Simulation summary

orthorhombic SrCaSn (Pnma) was studied in r²SCAN+rVV10, where its volume equals 34.5 Å³ per atom. Experimentally, it has a volume of 35.12 Å³/atom (diffraction).

tetragonal Co8Ni8Si32B (P4/mmm) (no spin) was studied in r2SCAN, where its volume equals 12.5 Å³ per atom.